Compound  Symmetry  System  Functional  Remark  Result  lab value
aluminium oxide  P6_3/mmc, No. 194  -  PBEsol  -  lowest zone-center optical phonon frequency (negative if imaginary) 154.0 1/cm; lattice thermal conductivity (κxx + κyy + κzz)/3 at 300 K 15.87 W/m-K; phonon thermal conductivity perpendicular to the c-axis at 300 K 15.43 W/m-K; κL along the c axis at 300 K 16.73 W/m-K; mean κ_lat of the monoisotopic crystal at T = 300 K 15.88 W/m-K  Al2O3 (corundum, R-3c): thermal conductivity 0.3 W/(cm K) (in the basal plane, 298 K); Al2O3 (sapphire, R-3c): thermal conductivity 0.35 W/(cm K) (300 K), thermal conductivity 40 W/(m K) (single crystal, along c, 298 K)
ordered In0.75Ga0.25P  P-4m2, No. 115  -  evGW@r2SCAN  -  computed lowest direct bandgap 1.690 eV  In0.75Ga0.25P (P63mc): band gap 1.6 eV (nanostructure, 10 K, photoluminescence assigned to band-to-band emission)
MgPbCdO2ICl  Cm, No. 8  -  r2SCAN+rVV10  doubtful  hole effective mass mh* harmonically averaged over directions 0.787 m₀  -
Ba2Ta2O7  Imma  -  r2SCAN+D3(BJ)-ATM  -  cell volume per atom 15 Å³/atom  -
ordered Si0.5Sn0.5  R-3m, No. 166  -  SCAN  -  cell volume per atom 27 Å³/atom  -
Hf2CoN  Cmcm, No. 63  -1.6% [010] uniaxial strain  HSE06  -  computed band gap 0.0 eV  -
ordered Sr0.75Ca0.25Br2  I4/mmm, No. 139  uniaxial ε_[001] = +3%, ε⊥ = 0  r²SCAN  -  lowest zone-center optical phonon frequency (negative if imaginary) -32.25 1/cm  -
SrAg5  F-43m, No. 216  at 2 GPa  HSE06  -  lowest zone-center optical phonon frequency (negative if imaginary) 54.88 1/cm  -
Sr4Sc4In3Ga  I4mm, No. 107  +2% [110] uniaxial strain  PBEsol  -  lowest zone-center optical phonon frequency (negative if imaginary) 56.02 1/cm  -
germanium(II) telluride  Pnma, No. 62  -  HSE06  doubtful: it includes the strain energy of another functional's geometry  heat of formation 0.0 eV atom⁻¹  GeTe (R3m): formation enthalpy -49.5 kJ/mol (powder, 298 K)
rhombohedral BaBiO3  R-3  +1.6% uniaxial strain along [0001]  r²SCAN  -  elastic strain energy 1.664 meV/atom; tension-positive uniaxial stress 2.002 GPa  -
CuScS2  I-42d, No. 122  -  PET-OMAD-S+D3(BJ) (machine-learned potential)  without LO-TO splitting  highest-frequency Γ mode without LO–TO splitting 379 1/cm  -
Ag2NaInI4  P2/m, No. 10  -  PBEsol  doubtful  hole effective mass mh* harmonically averaged over directions 0.338 m₀  -
RbCa2Cl5  Immm, No. 71  at 4.5 GPa  PBEsol  -  computed lowest direct bandgap 4.505 eV  -
TaTiHf2Nb2Si4  P2/m, No. 10  -  r2SCAN+D3(BJ)  -  heat of formation -0.8 eV atom⁻¹  -
BaCrNiAs2  I-4m2, No. 119  -  optPBE-vdW  -  D(E) averaged from about 0.2 eV below to about 0.2 eV above EF 0.518 states/eV per atom; spin polarisation near the Fermi level 81.45 %; max. atomic spin moment ms 2.366 μ_B  -
InGeSbS  P3m1, No. 156  -  LDA  -  cell volume per atom 26 Å³/atom  -
CdIn2PbO6  R-3, No. 148  -  PET-MAD-S 1.6 (machine-learned potential)  -  cell volume per atom 14 Å³/atom  -
Ta3W2  I4/mmm, No. 139  same cell size and shape as Ta3Nb2  r²SCAN  -  D(E) averaged from about 0.2 eV below to about 0.2 eV above EF 0.906 states/eV per atom; isotropically averaged Drude plasma energy 6.488 eV; intraband plasma energy for polarisation parallel to the basal plane 6.965 eV; unscreened plasma frequency along c 5.410 eV; ρ0λ averaged over transport directions 7.042 10⁻¹⁶ Ω m²; ab-plane ρ × λ 6.025 10⁻¹⁶ Ω m²  -
Mg2Sc3AlO8  R-3m, No. 166  -  PBEsol  -  electron effective mass m* 1.01 m₀  -
MgCdSi2Sb2P2  C2, No. 5  -  HSE06  doubtful: it includes the strain energy of another functional's geometry  mixing energy relative to MgCdSi2P4 and MgCdSi2Sb4 in the I-4 structure 56.21 meV/atom  -
ordered Ge0.5Si0.5O2  Cmmm, No. 65  biaxially strained by +2% in the (001) plane  HSE06+BSE  -  refractive index at 589 nm including excitonic effects 1.966  -
CoNiAgIr  Pmm2, No. 25  -  PBEsol  -  VRH Poisson's ratio 0.332; longitudinal sound speed in the polycrystalline material 4.704 km/s; isotropic aggregate VS 2.360 km/s; Debye characteristic temperature from elastic data 333.8 K  -
LaRuC2  Cmcm, No. 63  -  PBEsol  -  bulk modulus B0 166 GPa  -
KNa2BiBr6  R3  +1.6% biaxial strain in the (0001) plane  HSE06  -  lowest zone-center optical phonon frequency (negative if imaginary) 42.87 1/cm  -
Mg4ScAg  P4/mmm, No. 123  -  r²SCAN  -  lowest zone-center optical phonon frequency (negative if imaginary) 83.56 1/cm  -
hexagonal vanadium diboride  -  -  PBEsol+DMFT  -  long-time d-shell moment in the paramagnet (maximum over sites) 0.134 μ_B; maximum equal-time d-shell moment 1.762 μ_B; quasiparticle mass enhancement 1/Z 1.191  -
Ca2N2Se  C2/c  -  PBEsol  doubtful: two programs disagree under PBEsol  cell volume per atom 18 Å³/atom  -
Sc2InYN4  R3m  -  r²SCAN  doubtful  κL along the c axis at 300 K 5.786 W/m-K  -
Ba2IrO4  I4/mmm  +1.2% shear strain between [100] and [001]  PET-OMat-S (machine-learned potential)  -  lowest zone-center optical phonon frequency (negative if imaginary) 94.01 1/cm  -
RbCO3  R-3c, No. 167  -  SevenNet-l3i5 (machine-learned potential)  without LO-TO splitting  highest-frequency Γ mode without LO–TO splitting 1398 1/cm  -
MgSn2O5  Cmcm, No. 63  -  PBEsol  without LO-TO splitting  highest-frequency Γ mode without LO–TO splitting 729 1/cm  -